{"compound": "Ir2RhAg", "space_group": "No. 156", "method": "PBEsol", "ΔE_f [eV atom⁻¹]": 0.1}
{"compound": "2H-ZnS", "system": "at 2.5 GPa", "method": "PBE+D3", "effective mass of electrons [m0]": 0.18, "experiment": "ZnS (P63mc) at ambient pressure: electron mass 0.28 m_e (experimental value quoted from Madelung's 1992 compilation)"}
{"compound": "MgSiO3", "space_group": "No. 167", "method": "PBEsol", "atomic volume [Å3/atom]": 10, "experiment": "MgSiO3 (Pbca): volume 10.39 Å³/atom (diffraction)"}
{"compound": "Ti2CGe MAX phase", "space_group": "P63/mmc", "system": "at 12 GPa", "method": "MACE-MPA-0 (machine-learned potential)", "atomic volume [Å3/atom]": 13}
{"compound": "otavite (CdCO3)", "space_group": "R-3c", "method": "LDA", "effective mass of electrons [m0]": 0.63}
{"compound": "rock-salt PbSe", "space_group": "No. 225", "system": "-1% biaxial strain in the (111) plane", "method": "PBE0", "calculated VBM–CBM gap [eV]": 1.2, "experiment": "unstrained PbSe (Fm-3m): band gap 0.28 eV (300 K)"}
{"compound": "C54 TiSi2", "method": "PBEsol", "electronic density of states near the Fermi level (within about 0.2 eV) [states/eV per atom]": 0.370, "Voigt–Reuss–Hill shear modulus [GPa]": 122.0, "Young's modulus E in the Hill approximation [GPa]": 289.4, "VRH Poisson's ratio": 0.185, "v_L (polycrystal) [km s⁻¹]": 8.699, "v_t (polycrystal) [km s⁻¹]": 5.405, "experiment": "shear modulus 116.9 GPa (single crystal, Hill average of Nakamura's measured elastic constants), Young's modulus 255.6 GPa (orthorhombic), Poisson's ratio 0.188 (single crystal, Hill average of Nakamura's measured elastic constants), longitudinal speed of sound 8.63 km/s (at room temperature, from the elastic constants, on a single crystal), transverse speed of sound 5.345 km/s (single crystal, Hill average of Nakamura's measured single-crystal elastic constants)"}
{"compound": "TiAg2In", "space_group": "Fm-3m", "method": "LDA", "electronic density of states near the Fermi level (within about 0.2 eV) [states/eV per atom]": 0.571, "average Fermi velocity [10⁵ m/s]": 3.865, "Voigt–Reuss–Hill shear modulus [GPa]": 28.37, "Young's modulus E in the Hill approximation [GPa]": 79.52, "elastic stiffness c11 [GPa]": 137.9, "elastic stiffness c12 [GPa]": 133.1}
{"compound": "zinc-blende ZnSe", "space_group": "F-43m", "system": "at 2 GPa", "method": "mBJ", "calculated VBM–CBM gap [eV]": 3.0, "experiment": "ZnSe (F-43m) at ambient pressure: band gap 2.7 eV (bulk)"}
{"compound": "Ge2Si", "space_group": "I41/amd", "system": "+3% biaxial strain in the (001) plane", "method": "WC", "remark": "doubtful: the gap is so narrow that the bands may be crossed or inverted", "calculated VBM–CBM gap [eV]": 0.1}
{"compound": "CaCd2As2", "space_group": "P-3m1", "system": "on the lattice of CaZn2As2", "method": "PBE", "hole effective mass m_h* harmonically averaged over directions [m0]": 0.130}
{"compound": "NbRuRhAl", "space_group": "No. 99", "method": "PBEsol", "remark": "without LO-TO splitting", "highest Γ-point phonon frequency [cm^-1]": 347}